Calculated properties

compound  symmetry  system  method  remark  result  lab value
CaCrCl5  C2/c  -  GGA-PBEsol  -  average volume per atom 24.0 Å³ per atom  -
tetragonal Co4Hf4Si7  I4/mmm  -  GGA-PBE  -  unit-cell parameter a 12.86 Å; unit-cell parameter c 5.044 Å  a = 12.73, c = 5.02 Å (Co4Zr4Ge7 type)
MnB2  P6/mmm  -  GGA-PBEsol  -  density of electronic states g(E) within roughly 0.4 eV on either side of the Fermi level 0.271 states/eV per atom; largest atomic spin magnetic moment 2.133 Bohr magnetons  ordered moment = 2.6 μB (for Mn, 77 K)
Mo2NbCN2  P3m1  -  GGA-PBE  -  density of electronic states g(E) within roughly 0.2 eV on either side of the Fermi level 0.340 states/eV per atom; direction-averaged ωp 3.878 eV; free-carrier plasma energy in the ab plane 4.210 eV; Drude plasma frequency for light polarized along c 3.109 eV; product of resistivity and electron mean free path, averaged over directions 13.65 10⁻¹⁶ Ω m²; basal-plane resistivity scaling figure of merit (ρ0λ) 12.27 10⁻¹⁶ Ω m²  -
monoclinic TiRuWN3  Pm  same cell size and shape as TiTaWN3  LDA  -  density of electronic states g(E) within roughly 0.4 eV on either side of the Fermi level 0.466 states/eV per atom  -
trigonal Ga2AlPAs2  P3m1  -  GGA-PBE  without LO-TO splitting  top zone-centre optical mode 414 cm^-1  -
rock-salt ZrC  Fm-3m  -  GGA-PBEsol  without LO-TO splitting  top zone-centre optical mode 442 cm^-1  zone-centre TO phonon = 13 THz, or 434 cm⁻¹ (zone-centre optical mode, TO and LO not distinguished)
orthorhombic ordered PbZr0.5Ti0.5O3  Pmm2  biaxial ε∥ = -2.4%, (010) plane  LDA  doubtful  effective mass of electrons 0.84 m0  -
monoclinic GaInO3  Cm  -  GGA-PBEsol  -  harmonic average of the effective mass of holes over crystal directions 1.880 m0  -
orthorhombic ordered Sn0.25Ge0.75S0.25Se0.75  Pmm2  +1.5% [001] uniaxial strain  GGA-PBEsol  -  longest Se–neighbour distance in the first coordination sphere 3.120 Å  -
Ag  Fm-3m  -  GGA-PBE  -  elastic stiffness coefficient c44 41.01 GPa; ν_VRH 0.365; aggregate compressional wave velocity VP 3.562 km s⁻¹; shear sound speed (polycrystalline) 1.642 km s⁻¹; Debye temperature from elastic wave velocities 210.8 K  C44 = 46 GPa (single crystal, 300 K), Poisson's ratio = 0.38 (bulk), longitudinal speed of sound = 3.65 km/s (polycrystal, 295 K), transverse speed of sound = 1660 m/s, or 1.66 km/s, Debye temperature = 215 K (representative value)
Pb3In5  C222  -  LDA  without LO-TO splitting  top zone-centre optical mode 124 cm^-1  -